Calculated properties

Q: What does CHGNet 0.3.0 (machine-learned potential) give for cubic HfCd2 (Fd-3m, no. 227) (on the lattice of HfZn2)?
A: The polycrystalline shear modulus in the Voigt-Reuss-Hill approximation is 92.97 GPa, the Young's modulus (Voigt–Reuss–Hill average) is 248.4 GPa, the elastic stiffness c11 is 343.6 GPa, the elastic stiffness c12 is 206.5 GPa, the elastic stiffness c44 is 114.1 GPa and the Poisson's ratio (Hill) is 0.336.

Q: What does EAM (force field) give for PtAl7 (Pmmm)?
A: The mean atomic volume is 16.0 Å³ per atom.

Q: What does GGA-PBE give for α-plumbous fluoride (-1% biaxial strain in the (010) plane)?
A: The effective mass of electrons is 0.83 mₑ.

Q: What does GGA-PBE give for monoclinic Pt2RuNiSi4 (Pm, no. 6) (remark: doubtful: the cells may be in different spin or electronic states, so their differences needn't come from the stated change)?
A: The DOS near EF (about ±0.2 eV) is 0.343 states/eV per atom.

Q: What does GGA-PBEsol give for tetragonal barium dioxide (I4/mmm, no. 139) (+1.5% uniaxial strain along [110])?
A: The mean atomic volume is 16.6 Å³ per atom.
When unstrained BaO2 (I4/mmm) is measured, the volume is 16.33 Å³/atom (diffraction).

Q: What does GGA-PBEsol give for rhombohedral BaZrPI (R3m, no. 160) (-0.8% biaxial strain in the (10-10) plane)?
A: The total energy per atom referenced to zero strain is 0.789 meV/atom and the avg. in-plane stress (+ = tension) is -0.563 GPa.

Task: estimate the r²SCAN result for tetragonal LaYTi2O6 (P4/mmm, no. 123) (at 1.5 GPa).
Answer: lattice parameter a 3.891 angstrom, length of lattice vector c 7.773 angstrom, D_calc 5.920 g/cm³, average distance from each atom to its closest neighbor 2.095 angstrom and average Ti-site bond length (6 nearest neighbors) 1.945 angstrom

Task: estimate the GGA-PBEsol result for tetragonal ScIrSi3 (I4mm, no. 107) (+4.5% uniaxial strain along [110], other dimensions held).
Answer: DOS near EF (about ±0.2 eV) 0.320 states/eV per atom, total energy per atom referenced to zero strain 15.81 meV/atom and σ_uniaxial (tensile > 0) 6.922 GPa

Task: estimate the WC result for Y2InGaO6 (R3) (at 4 GPa) (remark: doubtful).
Answer: orientationally averaged effective hole mass (harmonic average) 2.610 mₑ

Task: estimate the PBE+D3 result for orthorhombic Ca2OF2 (Cmmm, no. 65) (at 1.5 GPa) (remark: doubtful).
Answer: orientationally averaged effective hole mass (harmonic average) 2.653 mₑ

Task: estimate the PET-OMat-S (machine-learned potential) result for orthorhombic NaLiH2S2 (Pccm, no. 49).
Answer: lowest ω_opt(Γ) (< 0 if imaginary) 34.07 cm-1

Q: What does LAK give for rhombohedral Li2TaNbO6 (R3, no. 146) (+0.8% biaxial strain in the (0001) plane)?
A: The calculated lowest direct bandgap is 4.144 eV.

Q: What does r²SCAN give for germanium-I?
A: The polycrystalline shear modulus in the Voigt-Reuss-Hill approximation is 54.99 GPa, the Young's modulus (Voigt–Reuss–Hill average) is 131.7 GPa, the elastic stiffness c11 is 127.3 GPa, the elastic stiffness c12 is 45.02 GPa and the elastic stiffness c44 is 66.76 GPa.
In the lab, Ge (Fd-3m) shows a shear modulus of 52 GPa (diamond cubic, 300 K, square root of c44(c11-c12)/2 from single-crystal constants), a Young's modulus of 128 GPa, a C11 of 128.9 GPa (single crystal, 298 K), a C12 of 48.26 GPa (diamond, single crystal, 298 K, adiabatic) and a C44 of 67.1 GPa (single crystal, 298 K).

Q: What does LDA give for TiN (Fm-3m) (on the lattice of HfN)?
A: The B0 is 119 GPa.
Measurements on unstrained TiN (Fm-3m) find a bulk modulus of 292 GPa.

Q: What does GGA-PBEsol give for orthorhombic Mn2AuAl (Pmmm, no. 47) (+1.5% biaxial strain in the (001) plane, other dimensions held) (remark: doubtful)?
A: The total energy per atom referenced to zero strain is 4.769 meV/atom.

Task: estimate the GGA-PBEsol result for TaNbN2 (Imm2).
Answer: effective mass of electrons 0.45 mₑ